[PBEsol] orthorhombic MoCr₂InB₄ in Pmmm: ΔHf = -0.31 eV atom⁻¹
[HSE06] trigonal MgPb₃Sn₂Se₆ in P3m1: ΔHf = -0.65 eV atom⁻¹
[HSE06] rhombohedral Nb₄PbC₂ in R3̄m: ΔHf = -0.47 eV atom⁻¹
[HSE06] tetragonal Ta₈Re in I4/mmm: ΔHf = -0.15 eV atom⁻¹
[LDA] monoclinic CmS₂ in P2₁/m (remark: doubtful: it includes the strain energy of another functional's geometry): ΔHf = -1.79 eV atom⁻¹
[MACE-MPA-0 (machine-learned potential)] AuCu3-type LuGa₃: ΔHf = -0.51 eV atom⁻¹; vs measured: formation enthalpy -209 kJ/mol (high-temperature direct synthesis calorimetry)
[r2SCAN] hexagonal Hf₄AuCuC₂ in P6̄m2: ΔHf = -0.68 eV atom⁻¹
[PBEsol] tetragonal VAg₈ in I4/mmm, FM: ΔHf = 0.16 eV atom⁻¹
[SevenNet-0 (machine-learned potential)] tetragonal UAu₂Ge₂ in I4/mmm (remark: not the ground state): ΔHf = -0.13 eV atom⁻¹
[r2SCAN] hexagonal Ca₃Ta₂O₃S₄ in P6₃: ΔHf = -2.35 eV atom⁻¹
[vdW-DF-C09] tetragonal PtNi₄ in I4/mmm (remark: doubtful: it includes the strain energy of another functional's geometry): ΔHf = 0.01 eV atom⁻¹
[LDA] rhombohedral Cd₂Zn₃Ga₃ in R32: ΔHf = 0.12 eV atom⁻¹
[MACE-MPA-0 (machine-learned potential)] CrAuPd6 in P4/mmm (remark: not the ground state): ΔHf = -0.07 eV atom⁻¹
[vdW-DF-cx] trigonal MgSb₄Te₇ in P3̄m1 (remark: doubtful: it includes the strain energy of another functional's geometry): ΔHf = -0.25 eV atom⁻¹
[optB86b-vdW] cubic Ag₂MnI₆ in Fm3̄m (remark: doubtful: it includes the strain energy of another functional's geometry): ΔHf = -0.21 eV atom⁻¹
[r2SCAN] rhombohedral In₄GaP₄Bi in R3m: ΔHf = -0.24 eV atom⁻¹